At the MACE-MPA-0 (machine-learned potential) level, cubic CdSe (F$\bar{4}$3m) shows a volume of 30.3 Å³/atom. When CdSe (P63mc) is measured, the volume is 28.05 Å³/atom (diffraction). At the SevenNet-l3i5 (machine-learned potential) level, SnGe3 (P3m1) (+1.5% biaxial strain in the (11-20) plane) shows a volume of 27.0 Å³/atom. At the PET-OMat-S (machine-learned potential) level, Nb2VN3 (C2/m) shows a volume of 10.2 Å³/atom. According to PBEsol, Hf3ZrC4 (Cmmm) (+1.5% uniaxial strain along [100]) has a volume of 12.4 Å³/atom. According to PET-OMat-S (machine-learned potential), SiGe (C2/m) (-1.5% (100) biaxial strain) has a volume of 21.5 Å³/atom. According to LDA, CoNi$_2$Si$_6$ (Immm) (-0.5% (001) biaxial strain) has a volume of 12.4 Å³/atom. At the LDA level, GaBPAs (P3m1) (-0.8% (0001) biaxial strain) shows a volume of 16.2 Å³/atom. At the LDA level, Mo2SSe3 (P3m1) (+3.6% uniaxial strain along [0001]) shows a volume of 19.6 Å³/atom. According to SevenNet-0 (machine-learned potential), SnSi$_2$O$_6$ (C222) (P = 12 GPa) has a volume of 11.5 Å³/atom. According to GFN1-xTB (tight binding), alpha-Si3N4 (P31c) has a volume of 11.4 Å³/atom. In experiments on it, the volume is 10.49 Å³/atom (diffraction). At the PBEsol level, GaBN2 (R3m) (at 10 GPa) shows a volume of 8.2 Å³/atom. According to LDA, Sn4SSe2Te (Pm) has a volume of 26.4 Å³/atom. At the GFN1-xTB (tight binding) level, Ga$_7$AlP$_8$ (P$\bar{4}$m2) (-2.4% (001) biaxial strain) shows a volume of 21.8 Å³/atom. According to PET-MAD-S 1.6 (machine-learned potential), SnGaSbS$_4$ (I$\bar{4}$m2) has a volume of 22.2 Å³/atom. At the PET-OMat-S (machine-learned potential) level, Pt3Au2CuSn6 (P-3m1) shows a volume of 21.5 Å³/atom. At the PBE level, SnCdZn2O4 (P1) shows a volume of 14.8 Å³/atom. According to revTPSS, Mg3Mn4O7 (Immm) (-2.4% biaxial strain in the (100) plane) has a volume of 10.0 Å³/atom. At the PBE level, cubic BaZrO$_3$ shows a volume of 15.1 Å³/atom. In experiments on it, the volume is 14.73 Å³/atom (diffraction). According to r²SCAN+rVV10, fluorite-type MgF2 (Fm-3m) has a volume of 9.7 Å³/atom. In the lab, MgF2 (P42/mnm) shows a volume of 10.88 Å³/atom (diffraction). At the Tersoff (force field) level, Ge$_7$Si$_5$ (P3m1) (+3% (10$\bar{1}$0) biaxial strain) shows a volume of 22.4 Å³/atom. According to RPBE, AgCl (F-43m) (+3% uniaxial strain along [110]) has a volume of 30.1 Å³/atom. Experimentally, unstrained AgCl (Fm-3m) has a volume of 21.33 Å³/atom (diffraction). According to PBE, TiTaNbCo$_9$ (Amm2) has a volume of 12.0 Å³/atom. At the PET-OMat-S (machine-learned potential) level, Pt$_2$Ni$_2$GeSi$_3$ (Pm) (-2% (010) biaxial strain) shows a volume of 13.9 Å³/atom. At the PBEsol level, GaAlSb$_2$ (R3m) (-2.4% (0001) biaxial strain) shows a volume of 28.0 Å³/atom.